Q: What does HSEsol give for Ag8Cd15Al8SnS32 (I-4)?
A: The theoretical band gap with SOC is 1.46 eV, the D_calc is 4.44 g/cc and the ΔE vs. competing phases is 19 meV atom⁻¹.

Q: What does DFT (r2SCAN) give for Y2Ni5Si3 (Ibam, no. 72) (remark: the magnetic order is undecided)?
A: The magnetic moment is 0.00 μ_B/atom.

Q: What does DFT (r2SCAN) give for zinc blende CdS?
A: The ion-clamped dielectric constant (r²SCAN) is 5.49.
In the lab, it shows an electronic permittivity of 5.27 (zincblende).

Q: What does r2SCAN+rVV10 give for a CuPtSbS2(013) slab (Pnma, no. 62)?
A: The work function φ is 5.07 eV.

Q: What does DFT (r2SCAN) give for Ti2AlB6 (P6/mmm)?
A: The D_calc is 4.07 g/cc, the atomization energy per atom is 6.29 eV per atom and the N(E_F) is 0.164 per eV per atom.

Task: estimate the DFT-PBEsol result for Ti2Sn (P63/mmc, no. 194).
Answer: mean atomic volume 17.7 A^3/atom
Experiment gives it a volume of 17.81 Å³/atom (diffraction).

Task: estimate the DFT (r2SCAN) result for NiPtSi2 (Pmc21, no. 26).
Answer: mean atomic volume 13.4 A^3/atom

Q: What does hybrid DFT (HSE06) give for Y2GaSbO7 (Imma, no. 74)?
A: The theoretical VBM–CBM gap is 4.35 eV.

Q: What does DFT (r2SCAN) give for Pt2CuB (Cmcm, no. 63)?
A: The heat of formation is -0.26 eV per atom.

Q: What does r2SCAN+rVV10 give for Si2Se (P2/c, no. 13)?
A: The theoretical VBM–CBM gap is 0.34 eV.

Q: What does r2SCAN+rVV10 give for Sc2IrAg (Fm-3m)?
A: The D_calc is 9.12 g/cc, the ΔE vs. competing phases is 12 meV atom⁻¹, the atomization energy per atom is 5.49 eV per atom and the N(E_F) is 0.51 per eV per atom.

Q: What does RPA, on RPBE's structures give for a PrThRh2(001) slab (Amm2, no. 38)?
A: The CO adsorption energy (RPA) is -1.38 eV.

Q: What does DFT (r2SCAN) give for KBiP2S6 (P21, no. 4)?
A: The electron density-of-states effective mass is 8.19 mₑ, the hole DOS mass is 2.17 mₑ, the closest approach in energy of the next band to the lowest conduction band in the vicinity of the CBM is 0.04 eV, the minimum directional electron effective mass is 2.41 mₑ, the heaviest principal electron mass is 27.42 mₑ and the abs(E_c↑ − E_c↓) is 0.00 eV.

Q: What does DFT (r2SCAN) give for a Gd6WO12(0001) slab (R-3, no. 148)?
A: The adsorption energy E_ads of CO on a surface metal or metalloid cation is -0.30 eV.

Q: What does DFT (r2SCAN) give for Ti8C2N3 (R-3m)?
A: The bulk modulus is 199 GPa.

Task: estimate the r2SCAN+rVV10 result for an In2HfI6(0001) slab (R-3, no. 148).
Answer: electron affinity (semilocal DFT) 3.86 eV and VBM depth below vacuum (semi-local functional) 5.84 eV